DFT results

crystal; space group; system; method; remark; average volume per atom [Å3/atom]; measured
PdAuO2; P2/m; -; DFT-PBEsol; -; 13.5; -
orthorhombic NiVSi; Imma, orthorhombic; -; DFT-HSE06; -; 11.5; -
rhombohedral Sn4CuPd2; R-3m, rhombohedral; -0.8% (10-10) biaxial strain; MACE-MPA-0 (machine-learned potential); -; 21.5; -
hexagonal barium dibromide; -; ε_[1-100] = -3%, uniaxial; DFT (LDA); -; 31.2; unstrained BaBr2 (Pnma): volume 33.90 Å³/atom (diffraction)
monoclinic PbGe; C2/m, monoclinic; pressure: 2 GPa; PET-MAD-S 1.6 (machine-learned potential); -; 30.6; -
orthorhombic NiWTi2; Immm, orthorhombic; -; EAM (force field); -; 15.8; -
monoclinic AuPtSr8; C2/m, monoclinic; -; MS-B86bl; -; 49.4; -
monoclinic Sn2ZrS2Se4; C2/m, monoclinic; pressure: 2 GPa; r2SCAN+D3(BJ); -; 23.8; -
MgLuCuP2; P3m1; -; PET-MAD-S 1.6 (machine-learned potential); -; 18.4; -
rhombohedral SrBaSTe; R3m, rhombohedral; -; rVV10; -; 35.3; -
hexagonal Sn2Cu2Ni; P-6m2, hexagonal; -; DFT-PBEsol; -; 16.0; -
cubic GaRhRuHf; F-43m, cubic; -; DFT-r2SCAN; -; 15.1; -
LaInO3; P63/mmc; -2% uniaxial strain along [11-20]; DFT-PBEsol; -; 15.4; unstrained LaInO3 (Pnma): volume 13.97 Å³/atom (295 K, diffraction)
tetragonal niobium subnitride; P4_2/mnm, tetragonal; -; r2SCAN+SOC; -; 13.7; -
wurtzite cadmium monoxide; -; -; DFT-r2SCAN; -; 16.2; CdO (Fm-3m): volume 12.94 Å³/atom (diffraction)
tetragonal Ag2SrS2; I4_1/amd, tetragonal; ε_[110] = +1%, uniaxial; PET-OMat-S (machine-learned potential); -; 24.6; -
orthorhombic CuAg4NCl2; Immm, orthorhombic; -; HSE12s; -; 20.6; -
AlInWO6; P312; -1% biaxial strain in the (10-10) plane; BEEF-vdW; -; 10.8; -
hexagonal Ag2Hf; P6/mmm, hexagonal; -; PET-OMat-S (machine-learned potential); -; 18.8; -
CuSc2O; R3m; -; DFT (LDA); -; 13.6; -
orthorhombic Ni4Sr2SiGe3; Amm2, orthorhombic; -; DFT-r2SCAN; -; 17.6; -
tetragonal SnLa4Se3; I4/mmm, tetragonal; -; PET-OMat-S (machine-learned potential); -; 30.4; -
triclinic GaPdTe4; P-1, triclinic; -; DFT-r2SCAN; doubtful: this method may have relaxed the cell to another structure than the given one; 26.0; -
Sc2Ru2Al; Immm; +1.6% biaxial strain in the (001) plane; DFT-r2SCAN; -; 17.9; -